Computed values

Calculations on BaTaN2 (R-3m) with PET-OMat-S (machine-learned potential) (remark: without LO-TO splitting) yield a top zone-centre optical mode of 539 1/cm.
With PBEsol, we obtain for PdNi5 (Cmmm) (remark: without LO-TO splitting) a top zone-centre optical mode of 284 1/cm.
With PBEsol, we obtain for Na2B2ZrO6 (R-3m) (remark: without LO-TO splitting) a top zone-centre optical mode of 1229 1/cm.
Calculations on MoNi3 (Pmmm) (with the lattice vectors of MoPt3) with EAM (force field) (remark: without LO-TO splitting) yield a top zone-centre optical mode of 155 1/cm.
Calculations on AgInS2 (P-4m2) with PBEsol (remark: without LO-TO splitting) yield a top zone-centre optical mode of 289 1/cm.
Calculations on Al3PAs2 (Imm2) with r2SCAN (remark: without LO-TO splitting) yield a top zone-centre optical mode of 422 1/cm.
Calculations on Mg2HfZr3In6 (I4mm) with PBEsol (remark: without LO-TO splitting) yield a top zone-centre optical mode of 228 1/cm.
With HSE03, we obtain for Ni2CuIn (P4/mmm) (remark: without LO-TO splitting) a top zone-centre optical mode of 235 1/cm.
With r2SCAN, we obtain for InGa3N3As (Cm) ((010) biaxial strain, ε = +2%) (remark: without LO-TO splitting) a top zone-centre optical mode of 582 1/cm.
With HSE06, we obtain for NaLi2Zr3Rh3Sn3 (Imm2) (under 12 GPa) (remark: without LO-TO splitting) a top zone-centre optical mode of 438 1/cm.
Calculations on Hg3MgSeTe3 (Pmm2) with PBEsol (remark: without LO-TO splitting) yield a top zone-centre optical mode of 250 1/cm.
With r2SCAN, we obtain for MgHf3C4 (Pm-3m) (remark: without LO-TO splitting) a top zone-centre optical mode of 561 1/cm.
With PBEsol, we obtain for Rb2LiIrBr6 (P-3m1) (remark: without LO-TO splitting) a top zone-centre optical mode of 274 1/cm.
Calculations on MgPtZnIn (F-43m) with PET-OMAD-S (machine-learned potential) (remark: without LO-TO splitting) yield a top zone-centre optical mode of 241 1/cm.
With HSE06+D3, we obtain for CuAlTe2 (Pm) (remark: doubtful; without LO-TO splitting) a top zone-centre optical mode of 357 1/cm.
Calculations on PtPdGe4 (P4/mmm) (with the lattice vectors of PtPdSn4) with PBEsol (remark: without LO-TO splitting) yield a top zone-centre optical mode of 109 1/cm.
Calculations on chalcostibite CuSbS2 (Pnma) ([001] axis strained uniaxially by +1%) with r2SCAN (remark: without LO-TO splitting) yield a top zone-centre optical mode of 340 1/cm. When CuSbS2 (orthorhombic chalcostibite, Pnma) is measured, the highest zone-centre phonon is 332 cm⁻¹ (film, Raman spectroscopy).
Calculations on LaCuAl2Ga (I4mm) ((001) biaxial strain, ε = -1.5%) with HSE06 (remark: without LO-TO splitting) yield a top zone-centre optical mode of 285 1/cm.
With r2SCAN, we obtain for AgCuSc2S4 (I-42m) (remark: without LO-TO splitting) a top zone-centre optical mode of 345 1/cm.
With PET-OMat-S (machine-learned potential), we obtain for L12 Ni3Sn (Pm-3m) (remark: without LO-TO splitting) a top zone-centre optical mode of 251 1/cm.
With PET-MAD-S 1.6 (machine-learned potential), we obtain for RhCu2Al2 (P3m1) (remark: without LO-TO splitting) a top zone-centre optical mode of 378 1/cm.
Calculations on RbKZnSn (P2_1/m) ((001) biaxial strain, ε = +1.2%) with PBEsol (remark: without LO-TO splitting) yield a top zone-centre optical mode of 234 1/cm.
Calculations on Li3Tl (Fm-3m) (+1% biaxial strain in the (111) plane, other dimensions held) with HSE06 (remark: without LO-TO splitting) yield a top zone-centre optical mode of 342 1/cm.
With PET-OMAD-S (machine-learned potential), we obtain for Y3GaSe2 (Immm) ((001) biaxial strain, ε = +2%) (remark: without LO-TO splitting) a top zone-centre optical mode of 200 1/cm.